Calculated properties

[PET-OMat-S (machine-learned potential)] GePbCSn in No. 156: heat of formation = 0.85 eV atom⁻¹
[MACE-MPA-0 (machine-learned potential)] Tl3SbTe3 in R3m (remark: doubtful: it relaxed to a cell whose proportions differ from the given one's by over 8%): heat of formation = -0.25 eV atom⁻¹
[optB88-vdW] GeTe in No. 186: heat of formation = 0.03 eV atom⁻¹; vs experiment: GeTe (R3m): formation enthalpy = -49.6 kJ/mol (at 298 K)
[MACE-MPA-0 (machine-learned potential)] cubic PbHfO3 in Pm-3m, started as Pm-3m: heat of formation = -2.71 eV atom⁻¹
[r2SCAN meta-GGA] TaCo4Ni3Si4 in Pm (remark: doubtful: it includes the strain energy of another functional's geometry): heat of formation = -0.31 eV atom⁻¹
[MACE-MPA-0 (machine-learned potential)] sodium lithium aluminum oxide Na₃LiAl₄O₈ in No. 5: heat of formation = -2.74 eV atom⁻¹
[MACE-MPA-0 (machine-learned potential)] sodium barium ruthenium oxide NaBa₃Ru₂O₉ in No. 194 (remark: not the ground state): heat of formation = -2.00 eV atom⁻¹
[PET-OMat-S (machine-learned potential)] Cu3PAs in Pmm2: heat of formation = 0.08 eV atom⁻¹
[r2SCAN meta-GGA] Zr₂Ge₂SeO in No. 99: heat of formation = -1.30 eV atom⁻¹
[DFT-LDA] Sn4S3Se4Te in P3m1 (remark: doubtful: it includes the strain energy of another functional's geometry): heat of formation = -0.15 eV atom⁻¹
[DFT (PBEsol)] hafnium molybdenum silicide HfMoSi₄ in No. 67: heat of formation = -0.49 eV atom⁻¹
[AM05] Sc2Pb in P63/mmc: heat of formation = -0.40 eV atom⁻¹